Calculated properties

| crystal | space group | experimental value | method | remark | result |
|---|---|---|---|---|---|
| triclinic H$_6$Si$_2$Te | P-1, No. 2 | - | r²SCAN+rVV10 | - | volume 15.4 Å^3/atom |
| orthorhombic Ca$_7$N$_2$Tl$_3$ | Cmmm, No. 65 | - | DFT-PBE | - | net magnetic moment μ 0.00 μB per atom |
| Mg4Ti4B6O5 | P-3m1 | - | DFT-PBE | - | shear modulus μ 150 GPa; Young's modulus 359 GPa |
| orthorhombic Pt$_3$Sn$_3$Th$_2$Zr | Imm2, No. 44 | - | DFT (r2SCAN) | - | net magnetic moment μ 0.00 μB per atom |
| trigonal CoINaO$_6$ | P312, No. 149 | - | r²SCAN+U | the magnetic order is undecided | net magnetic moment μ 0.11 μB per atom |
| trigonal MnO$_6$RuY | P-31c, No. 163 | - | DFT (r2SCAN) | - | E$_f$ -2.23 eV/atom |
| orthorhombic F$_6$Pb$_2$RbTl | Pmc2$_1$, No. 26 | - | r²SCAN+rVV10 | - | net magnetic moment μ 0.00 μB per atom |
| Rb2ThO3 | C2/m | - | DFT-PBE | - | volume 20.8 Å^3/atom |
| orthorhombic Hf$_2$N$_3$Na | Cmc2$_1$, No. 36 | - | DFT-PBE | - | net magnetic moment μ 0.00 μB per atom |
| orthorhombic B$_6$CrGdRe | Imm2, No. 44 | - | DFT (r2SCAN) | - | volume 9.6 Å^3/atom |
| tetragonal Cl$_4$K$_2$O$_2$Os | I4/mmm, No. 139 | volume 23.76 Å³/atom (diffraction) | r²SCAN+rVV10 | - | volume 22.5 Å^3/atom |
| hexagonal ordered VSe$_{0.25}$S$_{0.75}$ | P6$_3$/mmc, No. 194 | - | DFT (r2SCAN) | - | net magnetic moment μ 0.00 μB per atom |